With r²SCAN, we obtain for CdCu₂SSeSnTe₂ (Cm) a lowest zone-center optical phonon frequency (negative if imaginary) of 46.39 cm^-1.
Calculations on O3-sodium cobalt oxide (R-3m) with PBEsol yield a formation enthalpy of -1.37 eV atom⁻¹.
Calculations on CaO₆SeSi (P312) (with the lattice vectors of CaGeSeO₆) with HISS+SOC (remark: without LO-TO splitting) yield a highest optical phonon frequency at Γ of 813 cm^-1.
Calculations on AsLa₆P₃Se₂ (C2) (+1.6% biaxial strain parallel to (100)) with r²SCAN+SOC yield a calculated E_gap of 0.00 eV.
With PBEsol, we obtain for Ga3B4P7 (I-4m2) a VRH shear modulus G of 90.81 GPa, a polycrystalline Young's modulus (Hill) of 218.9 GPa, a single-crystal elastic constant C11 of 252.8 GPa, a single-crystal elastic constant C12 of 35.61 GPa and a single-crystal elastic constant C13 of 74.24 GPa.
Calculations on CdHg₂S₄Zn (Cm) with rev-vdW-DF2 yield an atomic volume of 24.8 Å3/atom.
Calculations on BaCd₄Ga₂In₂Sr (Amm2) with HSE06 yield an electronic DOS in a window of about ±0.2 eV centered on the Fermi energy of 0.353 states/eV per atom, a VRH shear modulus G of 24.73 GPa, a polycrystalline Young's modulus (Hill) of 62.21 GPa, a Poisson's ratio (Voigt–Reuss–Hill average) of 0.258, an isotropic aggregate VP of 3.411 km s⁻¹ and a shear sound speed (polycrystalline) of 1.949 km s⁻¹.
Calculations on IrPtSn₄ (P4/mmm) (+1.6% biaxial strain parallel to (001)) with LDA yield a lowest zone-center optical phonon frequency (negative if imaginary) of 86.93 cm^-1.
With MACE-MPA-0 (machine-learned potential), we obtain for MgO₄Sc₂ (R3m) (remark: without LO-TO splitting) a highest optical phonon frequency at Γ of 584 cm^-1.
Calculations on BaFeO₃ (Pm-3m) (-0.75% biaxial strain parallel to (001)) with BEEF-vdW yield a magnetic moment of 0.71 μB/atom. In the lab, unstrained BaFeO3 (cubic perovskite, Pm-3m) shows a saturation moment per atom of 0.7 μB (powder, in a saturating field, magnetisation).
Calculations on Pb₅S₃Se₂ (R-3m) with PET-MAD-S 1.6 (machine-learned potential) yield a lowest zone-center optical phonon frequency (negative if imaginary) of 28.96 cm^-1.
Calculations on Li₃Lu₂Pt₃ScSn₃ (Imm2) with HSE06 yield a calculated E_gap of 1.02 eV.
With PBEsol, we obtain for B₆MgSc₂ (P6/mmm) a single-crystal elastic constant C33 of 368.6 GPa, a single-crystal elastic constant C44 of 151.6 GPa, a Poisson's ratio (Voigt–Reuss–Hill average) of 0.132, an isotropic aggregate VP of 11.15 km s⁻¹, a shear sound speed (polycrystalline) of 7.263 km s⁻¹ and a ΘD (elastic) of 1111 K.
Calculations on K3NaZn2Se4 (Cm) with PBEsol yield a lowest zone-center optical phonon frequency (negative if imaginary) of 62.47 cm^-1, an average ε∞ of 4.604 and an orientationally averaged refractive index in the long-wavelength limit of 2.146.
With MACE-MPA-0 (machine-learned potential), we obtain for Cu₃S₄Ti (P-43m) (remark: without LO-TO splitting) a highest optical phonon frequency at Γ of 412 cm^-1.
With rVV10, we obtain for GeO₆Sc₂Zn (P-3m1) a single-crystal elastic constant C44 of 30.73 GPa and a Poisson's ratio (Voigt–Reuss–Hill average) of 0.401.
With SCAN, we obtain for D03 triiron aluminide (+2% biaxial strain parallel to (001)) an atomic volume of 11.8 Å3/atom.
With PBEsol, we obtain for Ni₂Sc₂Si (Immm) (-2.25% biaxial strain parallel to (001)) a lowest zone-center optical phonon frequency (negative if imaginary) of 159.9 cm^-1.
Calculations on Gd₄P₃Sb (Cmmm) with HSE06 yield a magnetic moment of 3.50 μB/atom.
Calculations on Po₃S₄Se₂ (P1) with r²SCAN+D3(BJ) yield a calculated density of 6.052 g/cm³, an average nearest-neighbour interatomic distance of 2.398 Å, an a of 6.483 Å, a lattice parameter b of 6.754 Å, a c-axis length of 6.988 Å and an average distance from Se to the nearest atom of 2.265 Å.
Calculations on Al₄AsSb₃ (Pmm2) with PBEsol yield an atomic volume of 27.5 Å3/atom.
With PBEsol, we obtain for GaMgScZn (Pmmm) a compression modulus of 72 GPa.
With r²SCAN, we obtain for Ba₄O₁₂PbZr₃ (Im-3m) an atomic volume of 15.1 Å3/atom.
With PBEsol, we obtain for Ca₄O₅Pb (I4/m) a VRH shear modulus G of 66.92 GPa, a polycrystalline Young's modulus (Hill) of 167.2 GPa, a Poisson's ratio (Voigt–Reuss–Hill average) of 0.249, an isotropic aggregate VP of 6.221 km s⁻¹ and a shear sound speed (polycrystalline) of 3.596 km s⁻¹.